First-principles data

compound	symmetry	system	measured	method	remark	top optical phonon [cm⁻¹]
dipotassium sodium hexafluoroaluminate (K₂NaAlF₆)	Fm-3m, no. 225	ε_biax = +1% in the (110) plane	unstrained K2NaAlF6 (Fm-3m): highest zone-centre phonon 590 cm⁻¹ (infrared band)	PBEsol	without LO-TO splitting	581
ordered CaZr₀.₅Ti₀.₅O₃	Fm-3m, no. 225	-	-	PBEsol	without LO-TO splitting	886
ordered Ga₀.₅Al₀.₅As₀.₅Sb₀.₅	R3m, no. 160	-	-	PBE	without LO-TO splitting	314
WTi₂VSi₄	Pmm2, no. 25	-	-	SevenNet-l3i5 (machine-learned potential)	doubtful: it relaxed to a cell whose proportions differ from the given one's by over 8%; without LO-TO splitting	417
HgInGaTe₄	I-4, no. 82	-	-	PET-OMAD-S (machine-learned potential)	without LO-TO splitting	199
AlRuO₃	Pm-3m, no. 221	-	-	MACE-MPA-0 (machine-learned potential)	not the ground state; without LO-TO splitting	755
L12 PdCu₃	Pm-3m, no. 221	ε_biax = -1% in the (111) plane	-	PBEsol	without LO-TO splitting	260
Sc₂TiAlO₆	P4/mmm, no. 123	-	-	SevenNet-l3i5 (machine-learned potential)	without LO-TO splitting	833
TiNb3Co8	P-4m2	-	-	MACE-MPA-0 (machine-learned potential)	without LO-TO splitting	331
cubic cesium lead fluoride	Pm-3m, no. 221	ε_biax = -1% in the (001) plane	-	WC	without LO-TO splitting	239
Sn₃S₂Te	P-3m1, no. 164	-	-	PBE	without LO-TO splitting	210
ordered CsPbCl₁.₅I₁.₅	Pmm2, no. 25	-	-	PET-OMAD-S+D3(BJ) (machine-learned potential)	without LO-TO splitting	213
1T-HfSe2	P-3m1	-	-	LDA	without LO-TO splitting	221
PtNiSi2	Pmc21	at 15 GPa	-	PET-OMAD-S (machine-learned potential)	without LO-TO splitting	448
InCu₃O₂	R-3m, no. 166	(0001)-plane biaxial strain: +3.6%, cell clamped out of plane	-	PW91	without LO-TO splitting	573
tetragonal perovskite barium titanate	-	(110)-plane biaxial strain: +3%, cell clamped out of plane	unstrained BaTiO3 (P4mm): highest zone-centre phonon 515 cm⁻¹ (single crystal, Raman)	MACE-MPA-0+D3(BJ) (machine-learned potential)	without LO-TO splitting	575
Mg2Si	Fm-3m	on the lattice of Mg2Ge	unstrained Mg2Si (Fm-3m): highest zone-centre phonon 267 cm⁻¹ (at 300 K)	MS2	without LO-TO splitting	271
4H-germanium	P6₃/mmc, no. 194	ε_biax = +2.4% in the (0001) plane	unstrained Ge (diamond, Fd-3m): highest zone-centre phonon 300.7 cm⁻¹ (single crystal, 298 K, Raman scattering)	PET-OMat-S (machine-learned potential)	without LO-TO splitting	268
ordered AlAs₀.₇₅Sb₀.₂₅	Amm2, no. 38	-	-	GFN1-xTB (tight binding)	without LO-TO splitting	369
ordered HgSe₀.₅S₀.₅	P-4m2, no. 115	ε_biax = -2.4% in the (100) plane	-	LDA	without LO-TO splitting	251
smithsonite (ZnCO3)	R-3c	+1.5% biaxial strain in the (0001) plane, other dimensions held	unstrained ZnCO3 (R-3c): highest zone-centre phonon 1408 cm⁻¹ (powder, Raman)	PBEsol	without LO-TO splitting	1383
Cu₂ZnHfS₄	I-4, no. 82	-	-	PET-OMAD-S (machine-learned potential)	without LO-TO splitting	373
SnSc2Te4	-	sheet	-	PET-MAD-S 1.6 (machine-learned potential)	without LO-TO splitting	243
rubidium lead bromide (RbPbBr₃)	Pm-3m, no. 221	pressure: 2 GPa	-	LDA	without LO-TO splitting	157
RbAgI₂	P-3m1, no. 164	pressure: 4 GPa	-	PBEsol	without LO-TO splitting	127
MnRh₂Ti	Fm-3m, no. 225	-	-	PET-OMat-S (machine-learned potential)	without LO-TO splitting	221
brucite (MgH₂O₂)	-	shear strain of +2.25% between the [0001] and [1-100] directions	unstrained MgH2O2 (brucite, P-3m1): highest zone-centre phonon 3698 cm⁻¹ (A2u O-H stretch, IR-active)	MACE-MPA-0+D3(BJ) (machine-learned potential)	without LO-TO splitting	3759
ZrPtS₄	P2/m, no. 10	fixed TiPtS₄ cell	-	PET-OMAD-S+D3(BJ) (machine-learned potential)	without LO-TO splitting	385
ordered Si₀.₆₂₅Ge₀.₃₇₅	P-43m, no. 215	pressure: 1.5 GPa	-	PET-MAD-S 1.6 (machine-learned potential)	without LO-TO splitting	477
YLuO₃	R-3c, no. 167	-	-	r2SCAN	without LO-TO splitting	662
PbGe₂Se₃	P-3m1, no. 164	-	-	PET-MAD-S 1.6 (machine-learned potential)	without LO-TO splitting	184
YBi2Pb	P4/mmm	-	-	PET-OMat-S (machine-learned potential)	without LO-TO splitting	93